First-principles data

Compound	Space group	System	expt.	Functional	Remark	Result
Fe5Pt4	I4/mmm	spins alternating (001) planes	-	PBEsol+SOC	-	density of states within about 0.4 eV of the Fermi level 1.226 states/eV per atom; largest spin moment on one atom 2.415 μB; largest orbital moment on one atom, in size 0.062 μB; energy relative to the ferromagnetic start 56.19 meV per Fe atom
tetragonal MnCoS2	No. 115	-	-	RPA@r2SCAN	doubtful: a missing or small moment may come from starting with too little spin, or none	formation energy -0.53 eV per atom
orthorhombic CH4N2Se	No. 62	-	-	PET-OMat-S+D3(BJ) (machine-learned potential)	-	volume 11.4 Å³ per atom
Lu4SnSiS2	I-4m2	-	-	MS-PBEl	-	volume 22.6 Å³ per atom
orthorhombic MgCu2SiS4	No. 31	ε_biax = +1% in the (001) plane	unstrained MgCu2SiS4 (Pmn21): volume 18.83 Å³/atom (293 K, diffraction)	DFT (r2SCAN)	-	volume 18.8 Å³ per atom
tetragonal YGaO3	No. 99	keeping the BiGaO3 lattice	-	r2SCAN+D3(BJ)	doubtful	hole mass (harmonic mean over directions) 1.003 m_e
cubic K2TaAlO6	No. 225	-	-	SOGGA	-	density of states within about 0.2 eV of the Fermi level 0.593 states/eV per atom
Bi2Se2Te	R3m	+3% biaxial strain in the (0001) plane	unstrained Bi2Se2Te (alloy, R-3m): band gap 0.25 eV (ARPES at 10-80 K)	GW (G0W0 from PBE)	-	computed band gap 0.42 eV